Calculated properties

Task: estimate the rVV10 result for NaHg2 (P6/mmm).
Answer: calculated band gap 0.0 eV
Experiment gives it a band gap of 0 eV (hexagonal, a metal, no gap).

Task: estimate the DFT (LDA) result for hexagonal ZnSe.
Answer: volume 22 Å³/atom
As measured, it has a volume of 22.39 Å³/atom (diffraction).